First-principles data

Heusler Ru2MnSi (Fm-3m) was studied in r²SCAN+rVV10 (remark: in its own antiferromagnetic order), where its net magnetic moment μ equals 0.00 μB per atom.

Within r²SCAN+D3, MnSiO3 (P21/c) (remark: D3 may have made this false; in its own antiferromagnetic order) is found to have a net magnetic moment μ of 0.00 μB per atom.

Within B3LYP, BaFeF4 (#36) (remark: in its own antiferromagnetic order) is found to have a net magnetic moment μ of 0.00 μB per atom.

Within PBE+D3, Ti5Ge3 (#193) is found to have a net magnetic moment μ of 0.00 μB per atom.

NiSO4·H2O (#15) was studied in rev-vdW-DF2 (remark: in its own antiferromagnetic order), where its net magnetic moment μ equals 0.00 μB per atom.

Within AM05, BaMn2P2 (#139) is found to have a net magnetic moment μ of 0.52 μB per atom.

Within r²SCAN0, Na2MnGe2Se6 (#140) (remark: in its own antiferromagnetic order) is found to have a net magnetic moment μ of 0.00 μB per atom.

YbAgGe (#189) was studied in PBE0, where its net magnetic moment μ equals 0.00 μB per atom.

trirutile-type nickel tantalate was studied in PBE+U (remark: in its own antiferromagnetic order), where its net magnetic moment μ equals 0.00 μB per atom.

hexagonal Laves phase GdRu2 was studied in vdW-DF3-opt2, where its net magnetic moment μ equals 2.28 μB per atom. Measurements on it find a saturation moment per atom of 2.1 μB (MgZn2 type, 0 K).

Within AM05, CoF2 (P42/mnm) is found to have a net magnetic moment μ of 1.00 μB per atom.

CdI2-type vanadium dichloride (#164) was studied in r²SCAN+D3 (remark: in its own antiferromagnetic order), where its net magnetic moment μ equals 0.00 μB per atom.

USi3 (uranium trisilicide) (#221) was studied in r²SCAN+D4 (remark: in its own antiferromagnetic order), where its net magnetic moment μ equals 0.00 μB per atom.

tetragonal Mo5Si3 (I4/mcm) was studied in MS2, where its net magnetic moment μ equals 0.00 μB per atom.

marcasite-type FeSe2 (Pnnm) was studied in HSE06+D3, where its net magnetic moment μ equals 0.00 μB per atom.

Co2Al5 (#194) was studied in vdW-DF2, where its net magnetic moment μ equals 0.00 μB per atom.

CsGdZnTe3 (#63) was studied in DFT-r2SCAN (remark: in its own antiferromagnetic order), where its net magnetic moment μ equals 0.00 μB per atom.

Within optB88-vdW, monoclinic sodium nickelate is found to have a net magnetic moment μ of 0.25 μB per atom.

Within DFT (LDA), NbCo3 (#186) is found to have a net magnetic moment μ of 0.30 μB per atom. Measurements on NbCo3 (C15, Fd-3m) find a saturation moment per atom of 0.128 μB.

Within rVV10, CeS (Fm-3m) (remark: in its own antiferromagnetic order) is found to have a net magnetic moment μ of 0.00 μB per atom.

Within DFT-HSE06, Ho-211 (BaHo2CuO5) (remark: in its own antiferromagnetic order; 4f moments left out) is found to have a net magnetic moment μ of 0.00 μB per atom.

Within HSEsol, CeRh3 (Pm-3m) is found to have a net magnetic moment μ of 0.00 μB per atom.

Y5Sn3 (P63/mcm) was studied in revPBE+D3, where its net magnetic moment μ equals 0.00 μB per atom.

Within optB86b-vdW, EuIrGe3 (#107) (remark: in its own antiferromagnetic order) is found to have a net magnetic moment μ of 0.00 μB per atom. In the lab, it shows a saturation moment per atom of 1.4 μB (single crystal, in a saturating field, high-field magnetization).

Within r²SCAN+D4, wolframite-type manganese molybdate (remark: in its own antiferromagnetic order) is found to have a net magnetic moment μ of 0.00 μB per atom.

cubic Laves phase ScCo2 was studied in revPBE+D3, where its net magnetic moment μ equals 0.54 μB per atom.

monoclinic bismuth iron molybdate was studied in r²SCAN+D4 (remark: in its own antiferromagnetic order), where its net magnetic moment μ equals 0.00 μB per atom.

Within AM05, Th3P4-type Nd3Te4 (remark: 4f moments left out) is found to have a net magnetic moment μ of 0.00 μB per atom.

Within PBE0, santarosaite (copper metaborate) is found to have a net magnetic moment μ of 0.10 μB per atom.

Within vdW-DF2, LiCa3OsO6 (#167) (remark: in its own antiferromagnetic order) is found to have a net magnetic moment μ of 0.00 μB per atom.

Li2EuGeS4 (#121) was studied in BLYP (remark: in its own antiferromagnetic order), where its net magnetic moment μ equals 0.00 μB per atom.

Within r²SCAN+D3, Fe4O5 (#63) is found to have a net magnetic moment μ of 0.49 μB per atom.